First-principles data

When FeV5O9F3 in Amm2 is calculated with PBE+U, the unit-cell parameter a is 9.096 Å, the lattice parameter b is 6.378 Å and the c is 6.886 Å. We ran GGA-PBEsol on CuAl2 in C2/m (+0.5% equibiaxial strain in (001)) and found that its average DOS within approximately ±0.2 eV of the Fermi level is 0.275 states/eV per atom. We ran HSE06@PBE on BeSe in P42/mnm and found that its calculated band-gap energy is 3.74 eV. Experiment gives BeSe (F-43m) a band gap of 4.0 eV. We ran rVV10 on Co2CCl2 in P-3m1 and found that its K_0 is 61 GPa. We ran PET-OMat-S (machine-learned potential) on Si2GeC in P-4m2 (-1.6% uniaxial strain along [110]) and found that its volume per atom is 15.3 Å³/atom. We ran GGA-PBEsol on In5PAs2Sb2 in Cm (-2.4% equibiaxial strain in (010)) and found that its maximum distance from As to its first-shell neighbors is 2.649 Å and its strain perpendicular to the (010) plane is 1.890 %. We ran SevenNet-0 (machine-learned potential) on Nb2TaK3O9 in Cm (+1% equibiaxial strain in (001)) and found that its volume per atom is 13.6 Å³/atom. When AlCoIr2 in P3m1 is calculated with GGA-PBEsol, the volume per atom is 13.1 Å³/atom. We ran r²SCAN on Sn2Au3Pd3 in Pmm2 (P = 8 GPa) and found that its volume per atom is 16.6 Å³/atom. When Ca2NBr in R-3m is calculated with rev-vdW-DF2, the calculated lowest direct band-gap energy E_dir is 2.365 eV. When antifluorite SnMg2 in Fm-3m is calculated with GGA-PBE, the average DOS within approximately ±0.2 eV of the Fermi level is 0.086 states/eV per atom. When AlGa5Sb6 in Cm is calculated with PET-OMat-S+D3(BJ) (machine-learned potential), the VRH shear modulus G is 30.06 GPa, the Hill Young's modulus E_H is 74.88 GPa, the VRH Poisson's ratio is 0.246, the hardness (Vickers, empirical estimate) is 4.539 GPa, the polycrystalline longitudinal sound velocity is 4.099 km s⁻¹ and the shear sound speed (polycrystalline) is 2.380 km s⁻¹. When NbTaNa2O6 in Pmm2 (P = 3 GPa) is calculated with r²SCAN, the unit-cell parameter a is 3.915 Å, the lattice parameter b is 7.831 Å, the c is 3.971 Å, the ρ is 5.671 g/cc, the mean distance to the closest neighbouring atom is 2.050 Å and the shortest O nearest-neighbour distance is 1.851 Å. When Ni2PI in Pmn21 (lattice fixed to that of Cr2PI) is calculated with GGA-PBE, the mean distance to the closest neighbouring atom is 2.341 Å and the average distance from the Ni site to its 4 nearest neighbors is 2.365 Å. We ran vdW-DF-cx on a 2D sheet of Tl4O3 (-2% equibiaxial in-plane strain) and found that its VBM depth below vacuum is 4.29 eV. When ZnCd2Se3 in Imm2 (lattice fixed to that of Cd2ZnS3) is calculated with r²SCAN, the calculated band-gap energy is 1.56 eV. Experimentally, unstrained ZnCd2Se3 (alloy, P63mc) has a band gap of 1.99 eV (295 K, photoluminescence). We ran GGA-PBEsol on Ba3Si6N4O9 in P3 (+3% biaxial strain in the (0001) plane) and found that its strain perpendicular to the (0001) plane is -2.238 %. We ran GGA-PBE on Cr3MnSe4 in P2/m (+2.4% uniaxial strain along [100]) and found that its average DOS within approximately ±0.2 eV of the Fermi level is 0.710 states/eV per atom, its electron spin polarization in an energy window around E_F is -15.55 % and its largest local magnetic moment (spin contribution) is 3.612 μ_B. When CoRh in P-6m2 (+1.5% equibiaxial strain in (11-20)) is calculated with PBE+SOC, the calculated band-gap energy is 0.00 eV. When SnZnO2 in P4/nmm is calculated with r²SCAN+rVV10 (remark: doubtful: it includes the strain energy of another functional's geometry), the formation energy per atom is -1.35 eV/atom. When Hg2SbCl in R3m is calculated with revPBE+D3(BJ), the average DOS within approximately ±0.2 eV of the Fermi level is 0.175 states/eV per atom and the mean Fermi speed is 3.691 10⁵ m/s. When HfTiO4 in I41md is calculated with GGA-PBEsol, the volume per atom is 11.3 Å³/atom. We ran SevenNet-0 (machine-learned potential) on AlNi2As in Pmc21 (+3% equibiaxial strain in (100)) and found that its volume per atom is 13.6 Å³/atom. When La4Ni3O10 in I4/mmm (-0.8% biaxial strain in the (001) plane) is calculated with GGA-PBEsol, the unit-cell parameter a is 3.764 Å, the c is 27.71 Å, the ρ is 7.544 g/cc, the mean distance to the closest neighbouring atom is 2.062 Å, the shortest La nearest-neighbour distance is 2.389 Å and the maximum distance from La to its first-shell neighbors is 2.740 Å. As measured, unstrained La4Ni3O10 (Fmmm) has a density of 7.16 g/cm³ (powder, 298 K, from literature cell parameters, X-ray density). As measured, unstrained La4Ni3O10 (I4/mmm) has a = 3.843, c = 27.942 Å (single crystal, 301.15 K, single-crystal X-ray diffraction).